{"formula": "InGa₂B₃N₃P₃", "sg": "P31m", "xc": "PBEsol", "calculated electronic band gap [eV]": 0.20}
{"formula": "ordered Cd₀.₂₅Zn₀.₇₅S", "sg": "P3m1", "xc": "r2SCAN", "calculated electronic band gap [eV]": 2.01, "lab value": "Cd0.25Zn0.75S (alloy, P63mc): band gap 3.2 eV (film, optical absorption)"}
{"formula": "WMoSi4", "case": "(100) film, about 8 Å thick ({001} on the underlying tetragonal axes), with Ge for the outermost Si", "xc": "optB86b-vdW", "calculated electronic band gap [eV]": 0.00}
{"formula": "ordered Sn₀.₅Ge₀.₅BiSbTe₄", "case": "nanosheet", "xc": "HSEsol", "calculated electronic band gap [eV]": 0.36}
{"formula": "ordered Zr₀.₅Ti₀.₅Se₂", "sg": "P2/m", "case": "nanosheet, 4 monolayers", "xc": "r2SCAN", "calculated electronic band gap [eV]": 0.00}
{"formula": "ordered Cs₀.₅K₀.₅PbBr₃", "sg": "Amm2", "xc": "PBE+D3(BJ)", "calculated electronic band gap [eV]": 2.09}
{"formula": "Na₂CdSnS₄(001) surface", "sg": "I4̄2m", "case": "6.6 Å slab", "xc": "HSE06@PBE", "calculated electronic band gap [eV]": 1.45}
{"formula": "MgHgSeTe", "sg": "P3m1", "case": "(11-20) surface, 6.7 Å film", "xc": "HSEsol", "calculated electronic band gap [eV]": 2.30}
{"formula": "Li₂SO", "sg": "P6₃mc", "xc": "PBE", "remark": "doubtful: so small a gap may close between the k-points", "calculated electronic band gap [eV]": 0.05}
{"formula": "LaThIr₆B₄", "sg": "P6/mmm", "xc": "PBEsol", "calculated electronic band gap [eV]": 0.00}
{"formula": "Ga₃SeS₂", "sg": "C2/m", "case": "nanosheet, 1 ML", "xc": "PBE+D3(BJ)", "calculated electronic band gap [eV]": 2.21}
{"formula": "KCl(001) surface", "case": "15.6 Å slab", "xc": "LDA", "calculated electronic band gap [eV]": 5.03, "lab value": "bulk KCl (Fm-3m): band gap 8.7 eV"}